SevenNet-0 (machine-learned potential) run on Ga2CuAgTeSe3 (space group P1, no. 1) finished: volume per atom = 25.6 Å³ per atom
PBEsol run on HfSc2Mg (space group R-3m, no. 166) finished: volume per atom = 22.7 Å³ per atom
r²SCAN run on ZrMo2O8 (zirconium molybdate) (space group C2/c, no. 15) finished: volume per atom = 13.1 Å³ per atom [expt.: volume 13.00 Å³/atom (diffraction)]
r²SCAN run on SbIn3S6 (space group P21/m) finished: volume per atom = 24.0 Å³ per atom